B4 P5 Sc1 (R3m, #160) was studied in LDA, where its density of states within about 0.2 eV of the Fermi level equals 0.340 states/eV per atom.
In experiments on unstrained CuMnO2 (C2/m), the ordered moment is 3.03 μB (for Mn, 4 K, neutron powder diffraction). crednerite (CuMnO$_{2}$) (strained +1.8% in shear between [001] and [010]) was studied in HSE06 (remark: not the ground state), where its largest spin moment on one atom equals 3.352 μB.
Na2PtO2 (Immm) (-2.4% biaxial strain in the (001) plane) was studied in LDA (remark: without LO-TO splitting), where its highest zone-center phonon frequency equals 577 cm-1.
Within PET-MAD-S 1.6 (machine-learned potential), Pb2 Se1 Te1 (Pm, #6) (+1.5% (010) biaxial strain) is found to have a volume of 33 Å³/atom.
Measurements on unstrained GaAs (zincblende, F-43m) find a band gap of 1.42 eV (300 K, spectroscopic ellipsometry). cubic GaAs (-1.6% (001) biaxial strain) was studied in PW91 (remark: doubtful: the gap is so narrow that the bands may be crossed or inverted), where its calculated smallest direct gap equals 0.078 eV.
Within r2SCAN, a 2D sheet of WMoS$_{4}$ (tungsten molybdenum sulfide) (in-plane ε$_{xx}$ = ε$_{yy}$ = -1%) is found to have a hole mass (harmonic mean over directions) of 0.476 m_e, an energy relative to the unstrained cell of 3.652 meV/atom and a mean in-plane stress, positive in tension of -1.916 N/m.
NbSi (niobium silicide) (Cmmm, #65) was studied in PET-OMAD-S (machine-learned potential), where its bulk modulus equals 171 GPa.
Ta$_{2}$VC$_{3}$ (tantalum vanadium carbide) (C2/m, #12) (ordered C2/m structure) was studied in PET-OMat-S (machine-learned potential), where its highest zone-centre vibration of the computed cell equals 733.7 cm⁻¹ and its energy relative to the Immm order equals 1.549 meV/atom.
AlGa3P4 (Cm) was studied in PET-OMAD-S (machine-learned potential), where its formation energy equals -0.4 eV/atom.
Within GFN1-xTB (tight binding), ZrW3S8 (Pmm2) (remark: doubtful: it relaxed to a cell whose proportions differ from the given one's by over 8%) is found to have a bulk modulus of 59 GPa.
Within PBE, InGaO3 (R32) is found to have a mean electron effective mass of 0.16 m_e.
Within PET-OMAD-S (machine-learned potential), Na$_{6}$CdBr$_{8}$ (sodium cadmium bromide) (Fm-3m, #225) (remark: without LO-TO splitting) is found to have a highest zone-center phonon frequency of 199 cm-1.
Within r2SCAN, As2 Nb3 P2 Ta1 (Cm, #8) (remark: doubtful: it includes the strain energy of another functional's geometry) is found to have a formation energy of -0.9 eV/atom.
B5 Ga1 N3 P3 (Amm2, #38) was studied in rVV10, where its formation energy equals 0.0 eV/atom.
Within HSE06@PBE, HfGeO4 (Cmmm) (-0.75% uniaxial strain along [010]) is found to have a calculated smallest direct gap of 3.224 eV.
Within rVV10, SnO (Pmn21) (-2% biaxial strain in the (010) plane) (remark: without LO-TO splitting) is found to have a highest zone-center phonon frequency of 455 cm-1.
Within r2SCAN, In$_{2}$AlN$_{3}$ (indium aluminum nitride) (Immm, #71) is found to have a density of 7.325 g/cm³, a mean distance to the nearest neighbour of 2.167 Å, a lattice constant a of 3.135 Å, a lattice constant b of 4.529 Å, a lattice constant c of 9.537 Å and a mean distance from the In site to its 6 nearest neighbours of 2.290 Å.
Within WC, KCuCl$_{2}$ (potassium copper chloride) (P4/mmm, #123) (remark: doubtful: the gap is so narrow that the bands may be crossed or inverted) is found to have a calculated smallest direct gap of 0.757 eV.
Within LDA, VSnSe$_{4}$ (vanadium tin selenide) (P-3m1, #164) (+1.5% (0001) biaxial strain) is found to have a calculated band gap of 0.0 eV.
N2 S1 Se1 Ti1 (I-4m2, #119) was studied in PET-MAD-S 1.6 (machine-learned potential), where its formation energy equals 0.0 eV/atom.
Experiment gives Ag2 C1 O3 (P21/m) a volume of 12.57 Å³/atom (diffraction). Ag2 C1 O3 (C2/m, #12) was studied in PBE, where its volume equals 14 Å³/atom.
Al2 Se1 Te1 (P6$_{3}$mc, #186) was studied in r2SCAN+D3(BJ) (remark: without LO-TO splitting), where its highest zone-center phonon frequency equals 451 cm-1.
Cl2 P2 Pt1 Zr1 (Pm, #6) was studied in PBEsol (remark: doubtful: it includes the strain energy of another functional's geometry), where its formation energy equals -0.9 eV/atom.
Within PBE, TiSiO4 (Pmma) (+2.25% biaxial strain in the (001) plane) is found to have a volume of 21 Å³/atom.